Calculated properties

Ge2SiC [P-4m2, no. 115], -1% uniaxial strain along [001] / GFN1-xTB (tight binding) / density of states within about 0.2 eV of the Fermi energy: 0.088 states/eV per atom / strain energy: 0.608 meV atom⁻¹ / stress along the uniaxial loading direction (positive for tension): -1.119 GPa
Ta2MoN3 [P-6m2], on the lattice of W2MoN3 / DFT-PBEsol / density of states within about 0.2 eV of the Fermi energy: 0.352 states/eV per atom / directionally averaged bare plasma frequency: 4.289 eV / free-carrier plasma energy in the ab plane: 4.497 eV / intraband plasma frequency ωp (E ∥ c): 3.839 eV / orientation-averaged ρλ product: 12.53 10⁻¹⁶ Ω m² / basal-plane ρλ: 11.48 10⁻¹⁶ Ω m²
B2 LuAu [Pm-3m] / DFT (LDA) / density of states within about 0.2 eV of the Fermi energy: 0.485 states/eV per atom / mean magnitude of the group velocity on the Fermi surface: 7.037 10⁵ m/s
TaAs2 [I4/mmm, no. 139] / DFT-PBE / density of states within about 0.2 eV of the Fermi energy: 0.465 states/eV per atom / mean magnitude of the group velocity on the Fermi surface: 8.754 10⁵ m/s
YLiGe [P63mc, no. 186] / r2SCAN+D3(BJ)-ATM+SOC / density of states within about 0.2 eV of the Fermi energy: 0.143 states/eV per atom
hexagonal close-packed Zr, at 6 GPa / DFT-PBEsol / density of states within about 0.2 eV of the Fermi energy: 1.010 states/eV per atom / mean magnitude of the group velocity on the Fermi surface: 3.573 10⁵ m/s / directionally averaged bare plasma frequency: 4.530 eV / free-carrier plasma energy in the ab plane: 4.295 eV / intraband plasma frequency ωp (E ∥ c): 4.966 eV / orientation-averaged ρλ product: 10.96 10⁻¹⁶ Ω m²
Nb3Au [Pm-3n, no. 223] / DFT-r2SCAN / density of states within about 0.2 eV of the Fermi energy: 1.403 states/eV per atom
HfCl2 [Fm-3m, no. 225] / SCAN / density of states within about 0.2 eV of the Fermi energy: 1.411 states/eV per atom / mean magnitude of the group velocity on the Fermi surface: 1.860 10⁵ m/s
Ti2Ga [P63/mmc] / PBE+SOC / density of states within about 0.2 eV of the Fermi energy: 1.148 states/eV per atom
fluorite-type TiH2 / DFT-PBE / density of states within about 0.2 eV of the Fermi energy: 0.583 states/eV per atom / mean magnitude of the group velocity on the Fermi surface: 1.895 10⁵ m/s
RhO2 [P42/mnm], -3% biaxial strain in the (110) plane / PBEsol+SOC / density of states within about 0.2 eV of the Fermi energy: 0.556 states/eV per atom
CaPd2As2 [I4/mmm], on the lattice of SrPd2As2 / DFT-PBEsol / density of states within about 0.2 eV of the Fermi energy: 0.382 states/eV per atom
Au [Fm-3m, no. 225] / DFT-PBEsol / density of states within about 0.2 eV of the Fermi energy: 0.284 states/eV per atom / mean magnitude of the group velocity on the Fermi surface: 13.34 10⁵ m/s / directionally averaged bare plasma frequency: 8.939 eV / orientation-averaged ρλ product: 8.347 10⁻¹⁶ Ω m² [experiment: plasma energy = 8.6 eV (Drude fit to optical data)]
HfNb2N3 [I4/mmm, no. 139] / PW91 / density of states within about 0.2 eV of the Fermi energy: 0.405 states/eV per atom
B20 PdAl / optB86b-vdW / density of states within about 0.2 eV of the Fermi energy: 0.246 states/eV per atom
YAg [Pm-3m] / LAK / density of states within about 0.2 eV of the Fermi energy: 0.645 states/eV per atom / mean magnitude of the group velocity on the Fermi surface: 5.773 10⁵ m/s
CaPt5 [P6/mmm, no. 191] / DFT-PBEsol / density of states within about 0.2 eV of the Fermi energy: 0.601 states/eV per atom / Hill shear modulus: 84.48 GPa / Hill Young's modulus EH: 221.2 GPa / elastic constant C11: 284.8 GPa / elastic constant C12: 131.7 GPa / elastic constant C13: 130.4 GPa
ScH2 [Fm-3m, no. 225], on the lattice of TiH2 / DFT-PBE / density of states within about 0.2 eV of the Fermi energy: 0.194 states/eV per atom / mean magnitude of the group velocity on the Fermi surface: 6.378 10⁵ m/s
AlB2-type HfB2 / DFT (LDA) / density of states within about 0.2 eV of the Fermi energy: 0.097 states/eV per atom
ReC2 [P63/mmc, no. 194] / DFT-r2SCAN / density of states within about 0.2 eV of the Fermi energy: 0.375 states/eV per atom
fluorite-type LaH2, +2% biaxial strain in the (001) plane / DFT (LDA) / density of states within about 0.2 eV of the Fermi energy: 0.321 states/eV per atom / mean magnitude of the group velocity on the Fermi surface: 5.037 10⁵ m/s / strain energy: 2.614 meV atom⁻¹ / mean in-plane stress σ∥ (positive = tensile): 1.558 GPa
ordered W0.5Mo0.5N [P-6m2, no. 187] / DFT-PBEsol / density of states within about 0.2 eV of the Fermi energy: 0.511 states/eV per atom / mean magnitude of the group velocity on the Fermi surface: 6.373 10⁵ m/s / directionally averaged bare plasma frequency: 7.812 eV / free-carrier plasma energy in the ab plane: 7.394 eV / intraband plasma frequency ωp (E ∥ c): 8.587 eV / orientation-averaged ρλ product: 5.472 10⁻¹⁶ Ω m²
body-centered cubic V / DFT-PBE / density of states within about 0.2 eV of the Fermi energy: 1.798 states/eV per atom / mean magnitude of the group velocity on the Fermi surface: 3.897 10⁵ m/s / directionally averaged bare plasma frequency: 8.080 eV / orientation-averaged ρλ product: 3.490 10⁻¹⁶ Ω m² [experiment: plasma energy = 5.16 eV (Drude fit by eye to infrared optical constants)]
cubic ZrC, -1.5% uniaxial strain along [110] / DFT-PBE / density of states within about 0.2 eV of the Fermi energy: 0.150 states/eV per atom / mean magnitude of the group velocity on the Fermi surface: 5.487 10⁵ m/s / directionally averaged bare plasma frequency: 3.144 eV / orientation-averaged ρλ product: 32.33 10⁻¹⁶ Ω m² / strain energy: 3.608 meV atom⁻¹ / stress along the uniaxial loading direction (positive for tension): -5.906 GPa
NiAs-type SnCu [P63/mmc, no. 194], at 4 GPa / DFT-PBEsol / density of states within about 0.2 eV of the Fermi energy: 0.297 states/eV per atom / mean magnitude of the group velocity on the Fermi surface: 11.49 10⁵ m/s / directionally averaged bare plasma frequency: 8.340 eV / free-carrier plasma energy in the ab plane: 8.678 eV / intraband plasma frequency ωp (E ∥ c): 7.618 eV / orientation-averaged ρλ product: 8.830 10⁻¹⁶ Ω m²
WSiC2 [R3m, no. 160] / DFT-r2SCAN / density of states within about 0.2 eV of the Fermi energy: 0.371 states/eV per atom / mean magnitude of the group velocity on the Fermi surface: 3.502 10⁵ m/s / directionally averaged bare plasma frequency: 3.529 eV / free-carrier plasma energy in the ab plane: 3.884 eV / intraband plasma frequency ωp (E ∥ c): 2.683 eV / orientation-averaged ρλ product: 16.13 10⁻¹⁶ Ω m²
A15 Mo3Ir, on the lattice of Nb3Ir / DFT-r2SCAN (remark: doubtful) / density of states within about 0.2 eV of the Fermi energy: 1.202 states/eV per atom
L12 ScAl3 [Pm-3m, no. 221], at 10 GPa / DFT (LDA) / density of states within about 0.2 eV of the Fermi energy: 0.268 states/eV per atom / mean magnitude of the group velocity on the Fermi surface: 8.284 10⁵ m/s
A15 Mo3Al [Pm-3n, no. 223], at 3 GPa / DFT-r2SCAN / density of states within about 0.2 eV of the Fermi energy: 0.419 states/eV per atom
TiMoSi [P3m1, no. 156] / PW91 / density of states within about 0.2 eV of the Fermi energy: 0.625 states/eV per atom / mean magnitude of the group velocity on the Fermi surface: 3.164 10⁵ m/s
hcp Ti, at 10 GPa / DFT-PBEsol / density of states within about 0.2 eV of the Fermi energy: 0.993 states/eV per atom / mean magnitude of the group velocity on the Fermi surface: 2.702 10⁵ m/s / Hill shear modulus: 45.95 GPa / Hill Young's modulus EH: 125.3 GPa / elastic constant C11: 215.3 GPa / elastic constant C12: 125.6 GPa [experiment: Ti (hcp, P63/mmc) at ambient pressure: Young's modulus = 117 GPa, C11 = 162.4 GPa (single crystal, 298 K); Ti (hexagonal, P63/mmc) at ambient pressure: shear modulus = 44 GPa; Ti (α, hexagonal close-packed, P63/mmc) at ambient pressure: C12 = 92 GPa (single crystal, 298 K, adiabatic)]
hcp Hf [P63/mmc, no. 194] / DFT-r2SCAN / density of states within about 0.2 eV of the Fermi energy: 0.695 states/eV per atom / mean magnitude of the group velocity on the Fermi surface: 4.386 10⁵ m/s